## Sr2CaNi9 [R-3m]
DFT (r2SCAN) results
average Bader charge of Sr: 1.18 e
average Bader charge of Ca: 1.36 e
average Bader charge of Ni: -0.41 e

## Ni₃S [C2/m, no. 12]
DFT (r2SCAN) results
stiffness matrix element C44: 48.2 GPa
stiffness matrix element C55: 50.1 GPa
stiffness matrix element C66: 65.6 GPa
stiffness matrix element C15: 19.8 GPa
stiffness matrix element C25: 14.2 GPa
stiffness matrix element C35: -3.7 GPa

## C15H9ClO2 [P-1]
r2SCAN+rVV10 results
mean Bader atomic volume of carbon: 10.2 Å^3
mean Bader atomic volume of hydrogen: 6.6 Å^3
mean Bader atomic volume of oxygen: 15.1 Å^3
mean Bader atomic volume of chlorine: 31.3 Å^3

## Zn₅AuCa₆ [Cmmm, no. 65]
DFT (r2SCAN) results
stiffness matrix element C44: 31.0 GPa
stiffness matrix element C55: 32.1 GPa
stiffness matrix element C66: 16.8 GPa

## Nb3WMo [C2/m]
DFT (r2SCAN) results
L* value: 81
CIELAB a* (+ red, − green): 1
yellowness (b*): 1
metric chroma C*ab: 1

## SrCl₂·2H₂O [C2/c, no. 15]
r2SCAN+rVV10 results
magnitude of the O quadrupole coupling constant: 7.90 MHz
highest O NQR frequency: 2.14 MHz
Vzz(Cl): 0.93 ×10²¹ V/m²
quadrupole asymmetry parameter for chlorine: 0.60
magnitude of the Cl quadrupole coupling constant: 1.84 MHz
highest Cl NQR frequency: 0.973 MHz

## TiMnBi₂O₆ [Pm, no. 6]
r2SCAN+U results
hole effective mass along a direction 13° from [101]: 6.6 m₀
b-axis hole mass mh,b: 9.8 m₀
hole effective mass along a direction 19° from [101̄]: 13 m₀

## ordered Sn₁.₅Ge₀.₅S₃ [P2₁/m, no. 11]
r2SCAN+rVV10 results
Sn 5s orbital occupancy per atom: 1.4
occupied Sn 5s band center relative to the valence band maximum: -7.29 eV
Sn 5p orbital occupancy per atom: 1.9
Ge 4s orbital occupancy per atom: 1.8
occupied Ge 4s band center relative to the valence band maximum: -6.53 eV
Ge 4p orbital occupancy per atom: 1.9

## matlockite-type praseodymium oxychloride
DFT (r2SCAN) results
modulus of elasticity in shear: 38.9 GPa
E: 101 GPa
Poisson's ratio (μ): 0.30
theoretical density: 5.57 g cm⁻³
modulus of hydrostatic compression: 81.4 GPa
universal anisotropy: 0.46

## Sr2PtAg3Sn4 [P-4m2]
DFT (r2SCAN) results
real part ε1 of the complex permittivity for 633 nm light: -7.2
imaginary relative permittivity (2nk) at 633 nm: 8.8

## BaCaAu2 [Amm2]
DFT (r2SCAN) results
calculated band gap Eg: 0.00 eV

## Ag2HgF8 [P4/mcc]
DFT (r2SCAN) results
E_hull: 0.0 meV atom⁻¹
atomization energy per atom: 2.52 eV/atom
theoretical density: 5.71 g cm⁻³
formation energy per atom including spin-orbit coupling: -1.315 eV/atom

## Ba2Sr8Ir [C2/m]
DFT (r2SCAN) results
E_form: -0.06 eV/atom

## Hg₂ReO₆H [Cm, no. 8]
r2SCAN+rVV10 results
cell volume per atom: 15.4 Å³ per atom

## MoWSe₂S₂ [P6̄m2, no. 187]
hybrid DFT (HSE06) results
calculated smallest direct gap: 1.47 eV
calculated band-gap energy (incl. SOC): 1.22 eV
calculated direct band gap with SOC: 1.32 eV
lab value: MoWSe2S2 (alloy, P63/mmc): optical gap = 1.74 eV (nanostructure, UV-Vis absorbance)

## Ga₄ZnNi₃La₂ [P4̄m2, no. 115]
DFT (r2SCAN) results
E_form: -0.55 eV/atom

## Fe₄MgGe₆ [I4̄2m, no. 121]
DFT (r2SCAN) results
Fe 3d orbital occupancy per atom: 7.0
centre of gravity of the occupied Fe 3d states with respect to the Fermi energy: -2.24 eV
Ge 4s orbital occupancy per atom: 1.5
centre of gravity of the occupied Ge 4s states with respect to the Fermi energy: -8.73 eV
Ge 4p orbital occupancy per atom: 2.8
centre of gravity of the occupied Ge 4p states with respect to the Fermi energy: -3.70 eV

## EuNa₃F₆ [R3̄, no. 148]
DFT (r2SCAN) results
cell volume per atom: 15.3 Å³ per atom

## barium phosphide [I4̄2d, no. 122]
r2SCAN+rVV10 results
electron effective mass: 0.81 m₀

## GaCuHf [P6₃/mmc, no. 194]
DFT (r2SCAN) results
bulk modulus: 141 GPa

## Sc₂YCa [P4mm, no. 99]
DFT (r2SCAN) results
absorption cross section per unit volume of a small sphere in water from 400 to 700 nm: 28 μm²/μm³
absorption cross section per unit volume of a small sphere in water from 700 to 1350 nm: 5.4 μm²/μm³

## Al₃Zn₂La₂ [C2/m, no. 12]
DFT (r2SCAN) results
imaginary part of the interband dielectric function at 0.5 eV: 54
imaginary part of the interband dielectric function at 0.75 eV: 38
imaginary part of the interband dielectric function at 1 eV: 35
imaginary part of the interband dielectric function at 1.25 eV: 30
imaginary part of the interband dielectric function at 1.5 eV: 29
imaginary part of the interband dielectric function at 2 eV: 27

## InPtRh₂Sc₄ [R3̄m, no. 166]
DFT (r2SCAN) results
L* value: 65
CIELAB a* (+ red, − green): 9
yellowness (b*): 2
metric chroma C*ab: 10

## SnGaI₂Cl [Cmcm, no. 63]
DFT (r2SCAN) results
electronic band gap at the r2SCAN level without SOC: 1.98 eV

## Sc2ZrAu3 [P2/m]
DFT (r2SCAN) results
mean Bader atomic volume of scandium: 11.1 Å^3
mean Bader atomic volume of zirconium: 15.1 Å^3
mean Bader atomic volume of gold: 26.6 Å^3

## Au₄PdY [R3m, no. 160]
DFT (r2SCAN) results
E_form: -0.56 eV/atom

## In₉Pd₄Sc₁₁ [Cmmm, no. 65]
DFT (r2SCAN) results
Sc 3d contribution to N(EF) in states per eV per Sc atom: 0.63
Pd 4d contribution to N(EF) in states per eV per Pd atom: 0.098
In 5s contribution to N(EF) in states per eV per In atom: 0.026
In 5p contribution to N(EF) in states per eV per In atom: 0.21

## NbIBrCl₂ [Immm, no. 71]
r2SCAN + SOC results
r2SCAN band gap with spin-orbit coupling: 1.21 eV

## TlPt₄Sr [F4̄3m, no. 216]
DFT (r2SCAN) results
reflectance at 450 nm: 57 %
reflectance at 550 nm: 59 %
reflectance at 633 nm: 58 %
reflectance at 650 nm: 56 %

## HfZrTiNiPd3As4 [Pm]
DFT (r2SCAN) results
average Bader charge of Hf: 1.78 e
average Bader charge of Zr: 1.62 e
average Bader charge of Ti: 1.44 e
average Bader charge of Ni: -0.15 e
average Bader charge of Pd: -0.45 e
average Bader charge of As: -0.83 e

## CdK₂HBr₅ [Cmc2₁, no. 36]
r2SCAN+rVV10 results
energy offset between the first and second valence bands: 0.00 eV

## Mo₇Cs₂O₂₂ [C2/c, no. 15]
DFT (r2SCAN) results
mean Bader atomic volume of cesium: 38.0 Å^3
mean Bader atomic volume of molybdenum: 9.4 Å^3
mean Bader atomic volume of oxygen: 15.5 Å^3